| formula | space group | system | theory | remark | result | experiment |
|---|---|---|---|---|---|---|
| CrVCSi | R3m, No. 160 | Ta substituting for vanadium (Ta_{V}), 14.3% Ta | r²SCAN | - | lattice parameter along the a axis 2.948 Å; unit-cell parameter c 18.47 Å; mean distance between the dopant and its 3 nearest neighbours 2.213 Å; ΔV/V (per-atom volumes) 1.195 % | - |
| AlIn₃P₃As | Aem2, No. 39 | - | GGA-PBEsol | - | lattice parameter along the a axis 8.240 Å; cell length b 8.220 Å; unit-cell parameter c 11.61 Å; density 4.555 g/cm3; nearest-neighbor distance averaged over all atoms 2.449 Å; mean bond length at the As site for 4-fold coordination 2.571 Å | - |
| MoTiS₃Se | P3m1, No. 156 | As substituting for S (As_{S}) (site 3 of 3), 1 in 12 | PBE+D3(BJ) | - | lattice parameter along the a axis 3.256 Å; unit-cell parameter c 11.94 Å; mean distance between the dopant and its 3 nearest neighbours 2.595 Å; ΔV/V (per-atom volumes) 0.009 % | - |
| Zn₅MgO₆ | P3m1, No. 156 | P substituting for O (P_{O}) (site 2 of 6), 1 in 18 | GGA-PBE | - | lattice parameter along the a axis 3.314 Å; unit-cell parameter c 16.10 Å; mean distance between the dopant and its 4 nearest neighbours 2.283 Å; ΔV/V (per-atom volumes) 3.184 % | - |
| BeZnO2 | I-42d | - | GGA-PBEsol | - | lattice parameter along the a axis 4.257 Å; unit-cell parameter c 7.946 Å | - |
| CrO3 | Ama2 | N substituting for O (site 2 of 3), 1 in 24 | PBE+D3(BJ) | - | lattice parameter along the a axis 5.767 Å; cell length b 8.458 Å; unit-cell parameter c 4.743 Å; average nearest-neighbor distance at the doped site 1.618 Å; ΔV/V (per-atom volumes) -0.543 % | - |
| Hg₂AsI | R3m, No. 160 | Cl substituting for I (Cl_{I}), 1 in 7 | LDA | - | lattice parameter along the a axis 4.426 Å; unit-cell parameter c 22.12 Å; mean distance between the dopant and its 4 nearest neighbours 2.901 Å; ΔV/V (per-atom volumes) -1.422 % | - |
| CsCl-type ruthenium monosilicide | - | - | GGA-PBEsol | - | lattice parameter along the a axis 2.911 Å; density 8.698 g/cm3; nearest-neighbor distance averaged over all atoms 2.521 Å; minimum nearest-neighbour distance 2.521 Å | a = 2.9 Å (α, CsCl type), density = 8.5 g/cm³ (β, B2) |
| Au5Sn | R32 | - | GGA-PBE | - | lattice parameter along the a axis 5.163 Å; unit-cell parameter c 14.74 Å | a = 5.092, c = 14.333 Å (diffraction) |
| iron palladium | P6₃/mmc, No. 194 | - | GGA-PBEsol | - | lattice parameter along the a axis 2.673 Å; unit-cell parameter c 8.560 Å | - |
| MgAuGa | P31m | Cu substituting for Au (next to 6 Ga and 3 Mg), 1 in 9 | GGA-PBEsol | - | lattice parameter along the a axis 7.376 Å; unit-cell parameter c 3.294 Å; mean distance between the dopant and its 9 nearest neighbours 2.661 Å; ΔV/V (per-atom volumes) -1.848 % | - |
| Na₂ClBr | R3̄m, No. 166 | - | LDA | - | lattice parameter along the a axis 3.978 Å; unit-cell parameter c 19.50 Å; density 3.008 g/cm3; nearest-neighbor distance averaged over all atoms 2.789 Å; minimum nearest-neighbour distance 2.763 Å | - |
| alpha-zirconium monosilicide | Pnma, No. 62 | - | r²SCAN | - | lattice parameter along the a axis 7.007 Å; cell length b 3.794 Å; unit-cell parameter c 5.314 Å | a = 6.968, b = 3.778, c = 5.291 Å (diffraction, on the paper's own axes) |
| AlBN₂ | P3m1, No. 156 | Ge substituting for Al (Ge_{Al}), 1 in 9 | GGA-PBE | - | lattice parameter along the a axis 2.862 Å; unit-cell parameter c 4.758 Å; mean distance between the dopant and its 4 nearest neighbours 1.937 Å; ΔV/V (per-atom volumes) 1.045 % | - |
| BaZn2Sn2 | P4/nmm | - | GGA-PBEsol | - | lattice parameter along the a axis 4.723 Å; unit-cell parameter c 11.07 Å; density 6.798 g/cm3; nearest-neighbor distance averaged over all atoms 2.878 Å; minimum nearest-neighbour distance 2.646 Å | a = 4.746, c = 11.33 Å (powder X-ray diffraction), density = 6.63 g/cm³ (CaBe2Ge2 type, measured density) |
| AlIn₄Sb₅ | Cm, No. 8 | - | r²SCAN | - | lattice parameter along the a axis 7.932 Å; cell length b 22.89 Å; unit-cell parameter c 4.583 Å; density 5.354 g/cm3; nearest-neighbor distance averaged over all atoms 2.771 Å; mean bond length at the Al site for 4-fold coordination 2.700 Å | - |
| FeMoSi2 | P21 | - | GGA-PBEsol | - | lattice parameter along the a axis 4.661 Å; cell length b 4.633 Å; unit-cell parameter c 4.685 Å; density 6.829 g/cm3; nearest-neighbor distance averaged over all atoms 2.337 Å; lattice angle β of the conventional cell 91.14 ° | - |
| Ga2Al3P5 | Cm | Zn substituting for Ga, 1 in 6 | GGA-PBEsol | - | lattice parameter along the a axis 6.658 Å; cell length b 19.31 Å; unit-cell parameter c 3.850 Å; mean distance between the dopant and its 4 nearest neighbours 2.347 Å; ΔV/V (per-atom volumes) -0.254 % | - |
| Bi₃SbSe₆ | - | freestanding sheet | GGA-PBEsol | - | lattice parameter along the a axis 4.076 Å; cell length b 7.069 Å; nearest-neighbor distance averaged over all atoms 2.842 Å; thickness d from the bottommost to the topmost atom 6.968 Å; mean bond length at the Se site for 3-fold coordination 2.889 Å | - |
| gallium(II) sulfide | R3̄m, No. 166 | C substituting for Ga (C_{Ga}), 25% C | r²SCAN+D3(BJ) | - | lattice parameter along the a axis 3.574 Å; unit-cell parameter c 21.87 Å; mean distance between the dopant and its 4 nearest neighbours 2.195 Å; ΔV/V (per-atom volumes) -6.219 % | - |
| Cu₈Ca₃ | Im3̄m, No. 229 | - | r²SCAN | - | lattice parameter along the a axis 9.036 Å | - |
| hcp cadmium | P6₃/mmc, No. 194 | In substitutional (In_{Cd}), 1 in 36 | GGA-PBE | doubtful: the k-mesh, or the interpolation on it, may be too coarse | lattice parameter along the a axis 3.001 Å; unit-cell parameter c 5.961 Å; mean distance between the dopant and its 12 nearest neighbours 3.264 Å; ΔV/V (per-atom volumes) 0.772 % | - |
| SnGe₂SeTe₂ | P3m1, No. 156 | - | GGA-PBE | - | lattice parameter along the a axis 4.237 Å; unit-cell parameter c 10.97 Å; density 5.821 g/cm3; nearest-neighbor distance averaged over all atoms 2.855 Å; mean bond length at the Se site for 6-fold coordination 3.008 Å | - |
| Mo₂STe₃ | P3m1, No. 156 | - | r²SCAN+rVV10 | - | lattice parameter along the a axis 3.444 Å; unit-cell parameter c 13.73 Å | - |
| SiSnO₄ | Cmmm, No. 65 | - | GGA-PBE | - | lattice parameter along the a axis 6.506 Å; cell length b 6.328 Å; unit-cell parameter c 2.979 Å; density 5.708 g/cm3; nearest-neighbor distance averaged over all atoms 1.854 Å; mean bond length at the Si site for 6-fold coordination 1.846 Å | - |
| RbCsCl₂ | P4/mmm, No. 123 | S substituting for Cl (S_{Cl}), 1 in 16 | GGA-PBEsol | - | lattice parameter along the a axis 5.640 Å; unit-cell parameter c 4.010 Å; mean distance between the dopant and its 8 nearest neighbours 3.473 Å; ΔV/V (per-atom volumes) 0.288 % | - |
| K₆Cl₅Br | P2/m, No. 10 | - | GGA-PBE | - | lattice parameter along the a axis 7.851 Å; cell length b 4.531 Å; unit-cell parameter c 11.10 Å; density 2.068 g/cm3; nearest-neighbor distance averaged over all atoms 3.183 Å; lattice angle β of the conventional cell 90.01 ° | - |
| W₃Nb₂ | I4/mmm, No. 139 | - | r²SCAN | - | lattice parameter along the a axis 3.207 Å; unit-cell parameter c 16.17 Å | - |
| SnGeO₄ | Pmn2₁, No. 31 | Sb substituting for Sn (Sb_{Sn}), 1 in 4 | GGA-PBEsol | - | lattice parameter along the a axis 3.085 Å; cell length b 9.283 Å; unit-cell parameter c 4.603 Å; mean distance between the dopant and its 6 nearest neighbours 2.037 Å; ΔV/V (per-atom volumes) 1.799 % | - |
| HgGa2Se4 | C2 | - | r²SCAN | - | lattice parameter along the a axis 8.222 Å; cell length b 10.84 Å; unit-cell parameter c 5.814 Å; density 5.944 g/cm3; nearest-neighbor distance averaged over all atoms 2.460 Å; mean bond length at the Ga site for 4-fold coordination 2.425 Å | HgGa2Se4 (defect chalcopyrite, I-4): density = 6.18 g/cm³ |
| AlIn₇N₈ | P4̄2m, No. 111 | - | r²SCAN | - | lattice parameter along the a axis 4.921 Å; unit-cell parameter c 9.832 Å | - |
| Cd₃MgS₄ | R3m, No. 160 | Cu substituting for Mg (Cu_{Mg}), 1 in 4 | GGA-PBEsol | - | lattice parameter along the a axis 4.080 Å; unit-cell parameter c 39.76 Å; mean distance between the dopant and its 4 nearest neighbours 2.324 Å; ΔV/V (per-atom volumes) -1.571 % | - |